Simulation summary

- tetragonal Br2Cl2MgTl2 (I4/mmm): HSE06 computed min. direct gap 4.464 eV, direction-averaged hole mass mh (harmonic mean) 0.798 m_e
- orthorhombic SSe2TeZn4 (Pmm2), at 1 GPa: WC computed min. direct gap 1.026 eV
- orthorhombic Ge4SSe4Sr (Immm): r²SCAN computed min. direct gap 0.772 eV
- AgNCO (P21/m): evGW@r²SCAN computed min. direct gap 6.052 eV
- triclinic C10H4O2Se4 (P-1), on the lattice of C10H4O2S4: mBEEF computed min. direct gap 0.771 eV
- monoclinic C2F2O4Xe (C2/m), -4.5% biaxial strain in the (100) plane, other dimensions held: HSE06+D3(BJ) computed min. direct gap 5.467 eV, ⟨σ∥⟩ (tension positive) -1.014 GPa
- C10H4N2S2 (P-1), at 2 GPa: HSE06+D3(BJ) computed min. direct gap 2.734 eV, direction-averaged hole mass mh (harmonic mean) 1.407 m_e
- NaCdBr3 (R-3): r²SCAN computed min. direct gap 3.680 eV
- trigonal BaO8SrTe2 (P-3m1): PBEsol computed min. direct gap 2.586 eV
- monoclinic C6FI2N3O6 (C2): HSE06+D3 computed min. direct gap 3.226 eV
- rhombohedral Cd6S5Se (R3m), at 2 GPa: HSE06 computed min. direct gap 1.820 eV
- trigonal BrClH2O2PbSr (P3m1), +1.6% uniaxial strain along [11-20], other dimensions held: HSE06 computed min. direct gap 4.779 eV, direction-averaged hole mass mh (harmonic mean) 1.754 m_e, ΔE vs. the undeformed cell 0.747 meV atom⁻¹, uniaxial stress (+ tensile, − compressive) 0.965 GPa
- orthorhombic Ag2AsCs4P (Amm2), +1.6% biaxial strain in the (100) plane: optB88-vdW computed min. direct gap 1.033 eV
- triclinic C16H4F6P2Se2 (P-1): SCAN0 computed min. direct gap 3.062 eV
- filled beta-cristobalite-type CsTaN2 (Fd-3m): HSE06 computed min. direct gap 3.105 eV, median photon energy hν for optical transitions 6.777 eV; vs measured: band gap 2.2 eV (powder, diffuse reflectance)
- triclinic C28H30O2S2 (P-1), at 3 GPa: HSE06+D3(BJ) (remark: doubtful: the cell isn't fully relaxed) computed min. direct gap 1.409 eV, direction-averaged hole mass mh (harmonic mean) 1.535 m_e
- AsS2 (C2/m), -1% uniaxial strain along [010]: DSH computed min. direct gap 2.228 eV
- orthorhombic SnSr3Te4 (Pmm2), +2% uniaxial strain along [001]: HLE17 computed min. direct gap 1.411 eV
- orthorhombic CaLa2MgO5 (Immm): HSE06 computed min. direct gap 4.339 eV
- monoclinic BiSe2 (bismuth diselenide) (C2/m), -3.6% uniaxial strain along [010]: LDA computed min. direct gap 0.616 eV
- rhombohedral PtSe2 (platinum(IV) selenide) (R-3m): vdW-DF2 computed min. direct gap 0.629 eV
- Mg2BeZn2Te5 (I-4m2), -0.8% uniaxial strain along [110]: HSE06 (remark: doubtful: the cell may not be fully relaxed) computed min. direct gap 2.744 eV, ΔE vs. the undeformed cell 0.289 meV atom⁻¹, uniaxial stress (+ tensile, − compressive) -0.392 GPa
- tetragonal AuCu2InSe4Ti (P-42m): HSE06 computed min. direct gap 2.162 eV, direction-averaged hole mass mh (harmonic mean) 0.770 m_e
- orthorhombic CaO6PbSn2 (Pmm2): HSE06 computed min. direct gap 3.916 eV
- tetragonal AuCuI6Rb2 (I4/mmm): TASK computed min. direct gap 0.918 eV
- Na4K2I5Cl (C2/m), +1.2% shear strain between [010] and [001]: MS1 (remark: doubtful: the differences between the cells may be largely numerical noise or rounding) computed min. direct gap 4.366 eV
- InAlPAs (P3m1): HSE06 computed min. direct gap 1.604 eV, direction-averaged hole mass mh (harmonic mean) 0.237 m_e
- monoclinic AgSe2Y (C2/m), +3% biaxial strain in the (100) plane: TPSSh computed min. direct gap 2.559 eV
- tetragonal AgGaSe4Zn2 (I-42m): r²SCAN+D3(BJ) computed min. direct gap 1.250 eV
- C13H9NSe (P212121): MS-PBEl computed min. direct gap 2.639 eV
- rhombohedral GeI3 (R-3), -3% biaxial strain in the (10-10) plane: evGW0@r²SCAN computed min. direct gap 4.135 eV
- C52H46O4 (P-1), at 3 GPa: M06-2X computed min. direct gap 4.912 eV